Computed values

1. monoclinic SOF4 in C2/c: r2SCAN+rVV10 volume 10.7 Å³/atom
2. trigonal Th2OSe3 in P-3m1: HSE06 hybrid DFT calculated band gap 2.77 eV
3. orthorhombic CuFe2CrS5 in Pnma: r2SCAN meta-GGA largest atomic moment 3.32 μB, magnetisation 0.00 T, lead of parallel spins over the best other order -277 meV per magnetic atom
4. ZnNi(CN)2 in P3m1: HSE06 hybrid DFT calculated band gap 0.38 eV
5. AgMn(SO4)2 in C2/m: r2SCAN+U net magnetic moment 0.33 μB/atom
6. trigonal PbF2 in P31m: HSE06 hybrid DFT volume 16.1 Å³/atom; vs measured: PbF2 (Fm-3m): volume = 18.02 Å³/atom (diffraction)
7. monoclinic Ba2Cu2Cd2S5 in C2/m: HSE06 hybrid DFT volume 23.4 Å³/atom
8. half-Heusler TiIrAs in F-43m: HSE06 hybrid DFT calculated least direct gap 1.55 eV
9. MnHPO4 in Cm: r2SCAN+U net magnetic moment 0.00 μB/atom
10. rhombohedral Sb3AsTe3 in R3m: r2SCAN+rVV10 net magnetic moment 0.00 μB/atom
11. RbNa7Co2O6 in C2/m: DFT (PBE) density 2.96 g/cm³, energy above competing phases 5 meV/atom, cohesive energy 3.51 eV/atom
12. half-Heusler HfIrSb in F-43m: HSE06 hybrid DFT calculated band gap 1.66 eV
13. zinc-blende MgSe in F-43m: r2SCAN+rVV10 shear modulus 17 GPa, Young's modulus 46 GPa
14. tetragonal TlInSe2: r2SCAN+rVV10 static dielectric constant 29.0
15. hexagonal Cs2CoO3 in P-6m2: r2SCAN+U largest atomic moment 2.87 μB, magnetisation 0.00 T, lead of parallel spins over the best other order -166 meV per magnetic atom
16. trigonal RbNaMoO4 in P3: r2SCAN meta-GGA formation energy -2.24 eV/atom
17. hexagonal GdRh3Pt3Si3 in P-6m2: a learned potential, which relaxed it where DFT didn't volume, as a learned potential alone relaxes it 15.24 Å³ per atom, formation energy, as a learned potential alone relaxes it -0.803 eV per atom, energy above rivals, as a learned potential alone relaxes it 146 meV per atom
18. monoclinic GaTaO4 in P21: HSEsol net magnetic moment 0.00 μB/atom
19. Ba2SiSe4 in P21/m: DFT (PBE) net magnetic moment 0.00 μB/atom
20. MgTiH4 in P4/mmm: r2SCAN meta-GGA largest atomic moment 0.82 μB, magnetisation 0.00 T, size of the spin polarisation at Fermi level 0.0 %, lead of parallel spins over the best other order -111 meV per magnetic atom
21. rhombohedral BaPb2I6 in R-3: r2SCAN+rVV10 formation energy -1.15 eV/atom
22. trigonal La2U2O9 in P-3m1: r2SCAN meta-GGA formation energy -3.51 eV/atom
23. hexagonal BiTeCl in P63mc: r2SCAN+rVV10 calculated excess of a free layer's least direct gap over its band gap 0.07 eV, depth of a free layer's highest filled level below the vacuum's 6.64 eV, step in the vacuum level across a free layer 0.96 eV, calculated excess of a free layer's band gap over the crystal's 0.63 eV, net moment of a free layer 0 μB per nm²
24. Ag6Al2Si2O9 in P1: TASK calculated band gap 1.34 eV